LuSF (P4/nmm): calculated and measured properties

Lattice constant c: calculated: HSE06 hybrid DFT 6.776 Å; r2SCAN meta-GGA 6.761 Å | lab: 6.808 Å (293 K, powder X-ray diffraction)
Lattice constant a: calculated: HSE06 hybrid DFT 3.699 Å; r2SCAN meta-GGA 3.687 Å | lab: 3.694 Å (293 K, powder X-ray diffraction)